Calculated properties

At the MS2 level, cubic F3KZn shows a lattice parameter along the a axis of 4.047 Å. In the lab, it shows a = 4.06 Å (perovskite, cubic or pseudocubic cell). At the revPBE level, BiCuOSe (P4/nmm) shows a lattice parameter along the a axis of 3.979 Å and a unit-cell parameter c of 9.205 Å. As measured, it has a = 3.929, c = 8.929 Å (powder XRD). At the HSEsol level, α-Zn3P2 (P42/nmc) shows a calculated energy band gap of 1.1 eV. In the lab, Zn3P2 (P42/nmc) shows a band gap of 1.5 eV (tetragonal, direct). At the DFT (PBEsol) level, 1T-GeI2 shows an atomic volume of 35 Å³/atom. When GeI2 (P-6m2) is measured, the volume is 32.94 Å³/atom (diffraction). According to GLLB-SC, yttrium aluminum garnet (Al5O12Y3) (at the r²SCAN equilibrium geometry) has a calculated lowest direct bandgap of 8.21 eV. When it is measured, the optical gap is 6.2 eV (garnet, approximate, ultraviolet absorption). According to DFT (PBE), Nb5Si3 (I4/mcm) has a lattice parameter along the a axis of 6.601 Å and a unit-cell parameter c of 11.922 Å. Experimentally, it has a = 6.578, c = 11.906 Å (tetragonal, X-ray diffraction). At the B3LYP level, orthorhombic ClFeO (Pmmn, No. 59) (cell and atomic positions from r²SCAN+U+rVV10) (remark: it relaxed far from the starting structure) shows a calculated energy band gap of 2.9 eV. In experiments on it, the band gap is 1.9 eV. At the PBE0 level, NaBO2 (R-3c) shows a formation energy of -2.3 eV atom⁻¹. In experiments on NaBO2 (R-3c), the formation enthalpy is -976 kJ/mol (trigonal, 298 K). At the B3LYP level, rock salt EuTe shows a lattice parameter along the a axis of 6.737 Å. In experiments on it, a = 6.597 Å. At the optB86b-vdW level, alpha-KO8W2Yb shows a lattice parameter along the a axis of 10.639 Å, a cell length b of 10.328 Å, a unit-cell parameter c of 7.507 Å and a unit-cell angle β of 130.70 degrees. At the vdW-DF2 level, monoclinic MoO2 (P21/c) shows a lattice parameter along the a axis of 5.675 Å, a cell length b of 4.964 Å, a unit-cell parameter c of 5.766 Å and a unit-cell angle β of 119.58 degrees. Measurements on it find a = 4.86, c = 2.79 Å (distorted rutile, rutile-type tetragonal cell of distorted structure, on the paper's own axes). According to r2SCAN+D4, B2 HfRh has an atomic volume of 17 Å³/atom. Measurements on it find a volume of 16.80 Å³/atom (diffraction). At the BLYP level, natisite-type GeLi2O5Ti shows a lattice parameter along the a axis of 6.704 Å and a unit-cell parameter c of 4.579 Å. Measurements on GeLi2O5Ti (P4/nmm) find a = 6.611, c = 4.437 Å (X-ray powder diffraction). At the vdW-DF2 level, rock salt CTa (Fm-3m, No. 225) shows a bulk modulus B0 of 285 GPa. Experimentally, it has a bulk modulus of 344 GPa (room-temperature experiment of Brown et al. 1966). According to optB86b-vdW, γ-CsI3Pb (Pnma, No. 62) has an atomic volume of 46 Å³/atom. In experiments on it, the volume is 44.39 Å³/atom (293 K, diffraction). According to revPBE+D3, monoclinic ClInS4Sb2 (C2/m, No. 12) has an atomic volume of 23 Å³/atom. Measurements on it find a volume of 24.32 Å³/atom (293 K, diffraction). At the AM05 level, C2GeTi3 MAX phase shows a bulk modulus B0 of 191 GPa. In experiments on C2GeTi3 (P63/mmc), the bulk modulus is 186 GPa (300 K, ultrasonic pulse echo). According to G₀W₀@r2SCAN, plus r2SCAN's shift by spin-orbit coupling, monoclinic Al4BaSe7 (Pc, No. 7) (structure relaxed with r2SCAN+rVV10) has a calculated energy band gap of 4.1 eV. At the BLYP level, orthorhombic BiISe (Pnma, No. 62) (remark: it relaxed far from the starting structure) shows an atomic volume of 56 Å³/atom. As measured, it has a volume of 32.34 Å³/atom (293 K, diffraction). At the r2SCAN0 level, xenotime HoO4P shows a formation energy of -3.4 eV atom⁻¹. When it is measured, the formation enthalpy is -1972 kJ/mol, or -3.406 eV/atom (powder, 298.15 K, oxide-melt solution calorimetry). At the PBE+U level, orthorhombic CuRb2S4V (Fddd, No. 70) shows a lattice parameter along the a axis of 5.473 Å, a cell length b of 13.673 Å and a unit-cell parameter c of 23.991 Å. Experimentally, it has a = 5.448, b = 13.31, c = 23.431 Å (293 K, diffraction, on the paper's own axes). According to DFT (PBE), half-Heusler CoSnTi has a magnetization M of 0.3 Bohr magnetons per atom. When it is measured, the saturation moment per atom is 0.119 μB (C1_b half-Heusler). At the B3LYP level, orthorhombic CdSb (Pbca, No. 61) (structure relaxed with r2SCAN+rVV10) shows a calculated energy band gap of 0.8 eV. In experiments on CdSb (Pbca), the band gap is 0.45 eV (298 K). At the vdW-DF2 level, ZB AsGa shows a formation energy of -0.3 eV atom⁻¹. In experiments on it, the formation enthalpy is -17 kcal/mol (298 K). According to BEEF-vdW, perovskite CaCl3Cs has a formation energy of -2.5 eV atom⁻¹. At the revPBE+D3 level, 3C-AlN shows a lattice parameter along the a axis of 4.361 Å. As measured, it has a = 4.38 Å (zincblende). At the r2SCANh level, tetragonal Cr5Ge3 (I4/mcm, No. 140) (remark: in its own antiferromagnetic order) shows a magnetization M of 0.0 Bohr magnetons per atom. At the DFT (PBEsol) level, cubic O3Tl2 (Ia-3, No. 206) shows a lattice parameter along the a axis of 10.600 Å. In experiments on it, a = 10.59 Å (D5_3 (bixbyite type), diffraction). According to r2SCAN+D3, with HSE06's ε∞, orthorhombic CuGeO3 (Pmma) has an ε(0) of 7. According to r2SCAN+D3, scheelite-type BaMoO4 (remark: the highest of several in any direction) has a νLO(Γ) of 916 cm⁻¹. According to r2SCANh, triclinic I5Nb (P-1, No. 2) (structure relaxed with r2SCAN+rVV10) has a calculated lowest direct bandgap of 1.46 eV. At the revPBE level, cubic HLi (Fm-3m, No. 225) shows a lattice parameter along the a axis of 4.062 Å. In the lab, HLi (Fm-3m) shows a = 4.1 Å.